Ca-Mg-Bi compound CaMg2Bi2 (P-3m1) by GLLB-SC -> harmonic mean of the directional hole effective masses 0.165 mₑ [observed: hole mass = 0.46 m_e (single crystal, density-of-states mass from room-temperature Seebeck and Hall data)]
cubic Cs2AgSbCl6, +2.4% isotropic strain within the (111) plane by r2SCAN -> atomic volume 31.3 Å³ per atom [observed: unstrained Cs2AgSbCl6 (Fm-3m): volume = 30.32 Å³/atom (213 K, diffraction)]
hafnium tantalum carbide HfTaC2 (P4/nmm) by r2SCAN -> atomic volume 11.7 Å³ per atom
alpha′-Ag3In (Pm-3m), -1% isotropic strain within the (001) plane by r2SCAN (remark: without LO-TO splitting) -> highest optical phonon frequency at Γ 148 1/cm